DFT results

MnPd3Zn4 (P4/mmm), -2% biaxial strain in the (001) plane / r²SCAN / computed band-gap energy 0.0 eV
MgTe (F-43m) / PBEsol+D3(BJ)+SOC / computed minimum vertical band gap 2.091 eV [observed: band gap 3.5 eV (quoted in the Experimental column of Table 1)]
MnFe2CoNi (Fmm2, No. 42), +2% strain along [010], no Poisson relaxation / PBEsol / magnetic moment per atom 1.5 μB/atom
CsSnSbBr6 (P312, No. 149) / PBEsol / atomic volume 42 Å³/atom
Zr2TiCN2 (P3m1, No. 156), applied [0001]–[1-100] shear of +2.4% / MGGAC / DOS within ~0.2 eV of EF 0.311 states/eV per atom
LiScInAl (Pmmm, No. 47) / AM05 / computed band-gap energy 0.0 eV
RbTlP (C2/m, No. 12) / r²SCAN / incompressibility 26 GPa
Pt2S2SeTe (P2_1/m, No. 11) / optB88-vdW / DOS within ~0.4 eV of EF 0.275 states/eV per atom
L12 VPd3, parallel spin alignment / PBEsol / atomic volume 14 Å³/atom [observed: VPd3 (I4/mmm): volume 14.34 Å³/atom (diffraction)]
Gd3O (P6_322, No. 182) / optPBE-vdW / DOS within ~0.2 eV of EF 1.458 states/eV per atom / spin polarisation near the Fermi level -57.05 % / highest spin moment of any atom 6.936 μ_B
Na2InGaSe4 (I-4, No. 82) / AM05 / atomic volume 29 Å³/atom
Y2Co2CPb2 (C2/m) / PET-OMat-S (machine-learned potential) / lowest ω_opt(Γ) (< 0 if imaginary) 62.19 1/cm
Nb3CrC2N2 (P3m1, No. 156), AFM, alternating (0001) planes / PBEsol / computed band-gap energy 0.0 eV
Pt4Co2PdNi (Amm2, No. 38) / PET-OMat-S (machine-learned potential) / enthalpy of formation 0.0 eV per atom
Ga4Al2P3As3 (Pm, No. 6), +3.6% strain along [100], no Poisson relaxation / PBEsol (remark: doubtful) / CBM effective mass 0.18 m_e
HfTiO4 (Cmmm, No. 65) / HSE06 / computed minimum vertical band gap 3.908 eV / Voigt–Reuss–Hill shear modulus 119.9 GPa / isotropic Young's modulus in the Voigt–Reuss–Hill (VRH) scheme 308.4 GPa / VRH Poisson's ratio 0.286 / longitudinal acoustic velocity (polycrystalline average) 7.509 km s⁻¹ / polycrystalline shear wave velocity 4.112 km s⁻¹